In experiments on unstrained I3P (hexagonal, P63), the density is 4.18 g/cm³ (X-ray density). According to r²SCAN+D3(BJ), I3P (space group #148) (uniaxial strain ∥ [1-100]: -0.5%) has a lattice constant a of 7.089 Å, a lattice constant c of 21.70 Å, a density of 4.329 g/cm³, a mean distance to the nearest neighbour of 2.489 Å, a shortest distance from P to its first shell of neighbours of 2.489 Å and a longest distance from P to its first shell of neighbours of 2.490 Å.

At the DFT (PBEsol) level, MnFeNi2 (space group Imm2) (-1% biaxial strain in the (100) plane) shows a lattice constant a of 3.519 Å, a lattice constant b of 3.453 Å, a lattice constant c of 6.925 Å, a density of 9.007 g/cm³, a mean distance to the nearest neighbour of 2.433 Å and a shortest distance from Mn to its first shell of neighbours of 2.434 Å.

According to rev-vdW-DF2, SnTe8WZr2 (space group #6) (4 GPa) has a lattice constant a of 6.985 Å, a lattice constant b of 3.713 Å, a lattice constant c of 12.87 Å, a density of 7.645 g/cm³ and a mean distance to the nearest neighbour of 2.804 Å.

At the DFT (PBEsol) level, Al2CHf4N (space group #164) shows a lattice constant a of 3.204 Å, a lattice constant c of 14.22 Å, a density of 10.43 g/cm³, a mean distance to the nearest neighbour of 2.409 Å, a shortest distance from Al to its first shell of neighbours of 2.939 Å and a longest distance from Al to its first shell of neighbours of 3.204 Å.

In experiments on CsMo2O8V (P-3m1) at ambient pressure, a = 5.662, c = 7.976 Å (diffraction). According to DFT (PBEsol), CsMo2O8V (space group #164) (2 GPa) has a lattice constant a of 5.635 Å, a lattice constant c of 7.535 Å, a density of 4.037 g/cm³, a mean distance to the nearest neighbour of 1.885 Å, a shortest distance from Cs to its first shell of neighbours of 3.070 Å and a longest distance from Cs to its first shell of neighbours of 3.271 Å.

At the PBE+U level, CrCsF6Mg (space group #74) shows a lattice constant a of 7.361 Å, a lattice constant b of 7.413 Å and a lattice constant c of 10.50 Å.

Measurements on Mo (Im-3m) find a = 3.147 Å (bcc, high-purity compact metal) and a density of 10.22 g/cm³ (at STP). At the DFT (PBEsol) level, Mo (space group #229) shows a lattice constant a of 3.131 Å, a density of 10.38 g/cm³ and a mean distance to the nearest neighbour of 2.712 Å.

In the lab, BaFeO3 (Pm-3m) shows a = 3.97 Å (cubic perovskite, powder). In the lab, BaFeO3 (perovskite type) shows a density of 6.303 g/cm³ (X-ray cell volume). According to DFT (PBEsol), cubic perovskite BaFeO3 has a lattice constant a of 3.904 Å, a density of 6.729 g/cm³ and a mean distance to the nearest neighbour of 2.114 Å.

As measured, BiSbSe2Te (R3m) has a = 4.16, c = 29.41 Å (powder XRD of crushed crystals). According to PBE+D3(BJ), BiSbSe2Te (space group #160) has a lattice constant a of 4.171 Å, a lattice constant c of 28.76 Å, a density of 7.086 g/cm³ and a mean distance to the nearest neighbour of 2.907 Å.

According to DFT (PBE), ordered Na0.5Li0.5NbO3 (space group #146) (+1.5% biaxial strain parallel to (0001)) has a lattice constant a of 5.474 Å, a lattice constant c of 13.90 Å, a density of 4.303 g/cm³, a mean distance to the nearest neighbour of 1.965 Å, a shortest distance from Li to its first shell of neighbours of 2.168 Å and a longest distance from Li to its first shell of neighbours of 2.370 Å.

As measured, In6Se7 (P21/m) has a = 9.433, b = 4.068 Å (300 K, powder X-ray diffraction, on the paper's own axes). According to DFT (PBEsol), In6Se7 (space group #11) (0.5 GPa) has a lattice constant a of 9.375 Å, a lattice constant b of 4.057 Å, a lattice constant c of 17.40 Å, a density of 6.338 g/cm³, a mean distance to the nearest neighbour of 2.717 Å and a shortest distance from Se to its first shell of neighbours of 2.653 Å.

At the DFT (PBE) level, ordered TiTa0.5Nb0.5SiGe (space group #25) shows a lattice constant a of 3.619 Å, a lattice constant b of 4.652 Å, a lattice constant c of 7.577 Å, a density of 7.433 g/cm³, a mean distance to the nearest neighbour of 2.581 Å and a shortest distance from Ti to its first shell of neighbours of 2.542 Å.

According to r2SCAN meta-GGA, Cd4Se2STe (space group Pmm2) (-3% uniaxial strain along [100]) has a lattice constant a of 4.241 Å, a lattice constant b of 8.753 Å, a lattice constant c of 6.280 Å, a density of 5.466 g/cm³, a mean distance to the nearest neighbour of 2.623 Å and a shortest distance from Se to its first shell of neighbours of 2.653 Å.

As measured, BaTiO3 (Amm2) has a = 3.99, b = 5.669, c = 5.682 Å (diffraction, on the paper's own axes). As measured, unstrained BaTiO3 (P4mm) has a density of 6.017 g/cm³ (theoretical (fully dense) density). At the DFT (PBEsol) level, BaTiO3 (space group Amm2) (+1.5% biaxial strain in the (010) plane) shows a lattice constant a of 4.014 Å, a lattice constant b of 5.619 Å, a lattice constant c of 5.757 Å, a density of 5.964 g/cm³, a mean distance to the nearest neighbour of 2.076 Å and a shortest distance from Ba to its first shell of neighbours of 2.785 Å.

Experiment gives Ag3Sn (Pmmn) a = 2.99, c = 4.81 Å (on the paper's own axes). Experiment gives unstrained Ag3Sn (Cu3Ti type (oP8), Pmmn) a density of 9.93 g/cm³. At the DFT (PBE) level, epsilon-Ag3Sn (uniaxial strain ∥ [100]: +0.75%) shows a lattice constant a of 4.925 Å, a lattice constant b of 6.068 Å, a lattice constant c of 5.212 Å, a density of 9.430 g/cm³, a mean distance to the nearest neighbour of 2.974 Å and a shortest distance from Ag to its first shell of neighbours of 2.967 Å.

According to DFT (PBEsol), ordered Al0.75Ga0.25P (space group #8) has a lattice constant a of 14.32 Å, a lattice constant b of 3.857 Å, a lattice constant c of 6.672 Å, a density of 2.796 g/cm³, a mean distance to the nearest neighbour of 2.362 Å and a β of the conventional cell of 117.8 °.

At the DFT (PBE) level, ordered Mg0.25Cd0.25Zn0.5O (space group #6) shows a lattice constant a of 4.735 Å, a lattice constant b of 3.344 Å, a lattice constant c of 6.747 Å, a density of 5.152 g/cm³, a mean distance to the nearest neighbour of 2.024 Å and a β of the conventional cell of 90.03 °.

At the PBE+U level, LiMnMo2O8 (space group #15) shows a lattice constant a of 9.406 Å, a lattice constant b of 11.76 Å, a lattice constant c of 4.906 Å and a β of the conventional cell of 92.40 °.

At the DFT (PBE) level, B3V3N8 (space group Pm) shows a lattice constant a of 7.002 Å, a lattice constant b of 2.787 Å, a lattice constant c of 7.854 Å, a density of 3.585 g/cm³, a mean distance to the nearest neighbour of 1.646 Å and a β of the conventional cell of 116.0 °.

At the DFT (PBEsol) level, Cd3MgSe7Zn3 (space group #160) (+3% biaxial strain parallel to (0001)) shows a lattice constant a of 4.267 Å, a lattice constant c of 70.05 Å, a density of 5.010 g/cm³, a mean distance to the nearest neighbour of 2.523 Å, a shortest distance from Cd to its first shell of neighbours of 2.627 Å and a longest distance from Cd to its first shell of neighbours of 2.638 Å.

According to DFT (PBEsol), Cs2Cu2Cl3Br3 (space group Cm) (-0.8% uniaxial strain along [010]) has a lattice constant a of 12.63 Å, a lattice constant b of 7.156 Å, a lattice constant c of 6.184 Å, a density of 4.392 g/cm³, a mean distance to the nearest neighbour of 2.599 Å and a shortest distance from Cl to its first shell of neighbours of 2.279 Å.

According to DFT (PBEsol), ordered Ca3AsCl1.5Br1.5 (space group #47) (-4.5% biaxial strain parallel to (001)) has a lattice constant a of 5.465 Å, a lattice constant b of 5.574 Å, a lattice constant c of 11.71 Å, a density of 3.429 g/cm³, a mean distance to the nearest neighbour of 2.740 Å and a shortest distance from Br to its first shell of neighbours of 2.733 Å.

According to DFT (PBE), ordered TiSi0.5Ge0.5 (space group #47) (-0.5% biaxial strain parallel to (001)) has a lattice constant a of 3.644 Å, a lattice constant b of 3.764 Å, a lattice constant c of 4.494 Å, a density of 5.292 g/cm³, a mean distance to the nearest neighbour of 2.619 Å and a shortest distance from Ge to its first shell of neighbours of 2.619 Å.

According to DFT (PBEsol), HfO4V (space group #14) (uniaxial strain ∥ [010]: -1.6%) has a lattice constant a of 5.566 Å, a lattice constant b of 4.617 Å, a lattice constant c of 5.586 Å, a density of 7.424 g/cm³, a mean distance to the nearest neighbour of 1.935 Å and a shortest distance from O to its first shell of neighbours of 1.899 Å.

At the PBE+D3(BJ) level, Mo3ReS8 (space group #44) (uniaxial strain ∥ [100]: +2.4%) shows a lattice constant a of 3.209 Å, a lattice constant b of 23.96 Å, a lattice constant c of 5.424 Å, a density of 5.818 g/cm³, a mean distance to the nearest neighbour of 2.390 Å and a shortest distance from Mo to its first shell of neighbours of 2.393 Å.

In the lab, O3PbSn (phase not stated) at ambient pressure shows a density of 8.1 g/cm³. According to r2SCAN meta-GGA, cubic perovskite O3PbSn (4 GPa) has a lattice constant a of 4.051 Å, a density of 9.340 g/cm³, a mean distance to the nearest neighbour of 2.193 Å and a mean distance from the Pb site to its 12 nearest neighbours of 2.864 Å.

In the lab, YAl3 (phase not stated) shows a density of 3.613 g/cm³ (X-ray density). At the DFT (PBE) level, L12 YAl3 (space group Pm-3m) shows a lattice constant a of 4.260 Å, a density of 3.648 g/cm³ and a mean distance to the nearest neighbour of 3.012 Å.

According to PBE+U, La3Cr5SnO14 (space group P321) has a lattice constant a of 8.160 Å and a lattice constant c of 5.483 Å.

According to DFT (PBE), Pt2RuSi4Ti (space group #6) (12 GPa) has a lattice constant a of 5.618 Å, a lattice constant b of 3.126 Å, a lattice constant c of 6.397 Å, a density of 9.628 g/cm³, a mean distance to the nearest neighbour of 2.431 Å and a mean distance from the Ti site to its 10 nearest neighbours of 2.677 Å.

At the DFT (PBEsol) level, PdPt3Si2 (space group #38) (+1% biaxial strain parallel to (010)) shows a lattice constant a of 7.239 Å, a lattice constant b of 11.00 Å, a lattice constant c of 6.495 Å, a density of 14.41 g/cm³, a mean distance to the nearest neighbour of 2.426 Å and a shortest distance from Pd to its first shell of neighbours of 2.510 Å.

In experiments on PdTi (Pmma), a = 4.56 Å (powder, X-ray diffraction, on the paper's own axes). At the DFT (PBEsol) level, PdTi (space group #51) (9 GPa) shows a lattice constant a of 4.463 Å, a lattice constant b of 2.714 Å, a lattice constant c of 4.755 Å, a density of 8.895 g/cm³, a mean distance to the nearest neighbour of 2.669 Å and a mean distance from the Pd site to its 12 nearest neighbours of 2.730 Å.

At the DFT (PBE) level, HfZrTaO6 (space group P3m1) shows a lattice constant a of 3.575 Å, a lattice constant c of 8.821 Å, a density of 9.298 g/cm³ and a mean distance to the nearest neighbour of 2.177 Å.